DFT results

Within GFN1-xTB (tight binding), SnSi4C3Ge2 (R3m, rhombohedral) (at p = 1.5 GPa) is found to have a V/N of 16 Å³ per atom.

Ti3Al (P63/mmc) was studied in MACE-MPA-0 (machine-learned potential), where its V/N equals 17 Å³ per atom. Experiment gives Ti3Al (P63/mmc) a volume of 16.72 Å³/atom (300 K, diffraction).

A 2D slab of Sc2Se2Te was studied in DFT-r2SCAN, where its conduction band minimum below the vacuum level equals 4.6 eV.

A 2D slab of AlCuPBr (-1% equibiaxial in-plane strain) was studied in DFT-PBE, where its elastic strain energy equals 1.530 meV per atom and its average in-plane stress (tensile positive) equals -0.665 N/m.

Within Stillinger-Weber (force field), ordered Cd0.5Zn0.5Se (P-4m2, tetragonal) ((001)-plane biaxial strain: +3%, cell clamped out of plane) is found to have an elastic strain energy of 19.24 meV per atom and an average in-plane stress (tensile positive) of 3.888 GPa.

TaV5CN5 (P3m1) was studied in PET-OMAD-S (machine-learned potential), where its elastic stiffness c44 equals 182.9 GPa, its ν (Hill average) equals 0.279, its polycrystalline longitudinal sound velocity equals 7.783 km s⁻¹, its polycrystalline transverse sound velocity equals 4.310 km s⁻¹ and its Debye characteristic temperature from elastic data equals 690.2 K.

Within CHGNet 0.3.0 (machine-learned potential), a 2D slab of WSeTe (uniaxial Δa/a0 = +1.5%, with a the shortest lattice vector) is found to have a lowest optical phonon frequency at Γ (imaginary shown as negative) of 95.18 cm⁻¹.

Within SevenNet-0 (machine-learned potential), Al3CuEr2 (R-3m, rhombohedral) (+1.6% axial strain along [0001] at fixed cross-section) is found to have an elastic strain energy of 2.125 meV per atom and a σ (uniaxial, tension positive) of 2.207 GPa.

NbTa2VO8 (Cmmm, orthorhombic) (biaxial ε∥ = -1%, (010) plane) was studied in CHGNet 0.3.0 (machine-learned potential), where its V/N equals 12 Å³ per atom.

Within DFT-PBEsol, SnHfPb2O6 (I4/m, tetragonal) (biaxial ε∥ = +0.8%, (100) plane) is found to have a calculated energy gap of 2.3 eV.

caesium lead iodide (Pnma, orthorhombic) was studied in DFT (LDA), where its formation energy per atom equals -1.3 eV atom⁻¹. In experiments on CsPbI3 (Pnma), the formation enthalpy is -538.9 kJ/mol (solution calorimetry in DMSO).

Within MEAM (force field), α-titanium (P63/mmc, hexagonal) (at p = 2 GPa) is found to have a V/N of 17 Å³ per atom. Experiment gives Ti (P63/mmc) at ambient pressure a volume of 17.66 Å³/atom (diffraction).

SnMg3Ge2Si2N8 (P1, triclinic) was studied in DFT-r2SCAN, where its volumetric mass density equals 4.426 g/cm3, its mean nearest-neighbour (NN) spacing equals 1.864 Å, its a-axis lattice constant equals 5.262 Å, its b-axis lattice constant equals 5.474 Å, its unit-cell edge length c equals 6.583 Å and its mean Sn-site bond distance (CN = 4) equals 2.291 Å.

Within DFT (LDA), CdAu2Rh4Li (Pmmm, orthorhombic) is found to have a V/N of 15 Å³ per atom.

Within PET-OMat-S (machine-learned potential), GaFeMnAs (P21, monoclinic) (biaxial ε∥ = +0.75%, (010) plane) is found to have an elastic strain energy of 0.975 meV per atom and an average in-plane stress (tensile positive) of 1.518 GPa.

ordered In0.25Al0.75As (Amm2, orthorhombic) was studied in HSE06@PBE, where its calculated Eg^dir equals 1.969 eV.